How well do first-principles methods describe Ca3Al2N4 (P212121)?

Volume
- experiment: 13.71 Å³/atom (293 K, diffraction)
- calculated, DFT-r2SCAN: 13.62 Å³/atom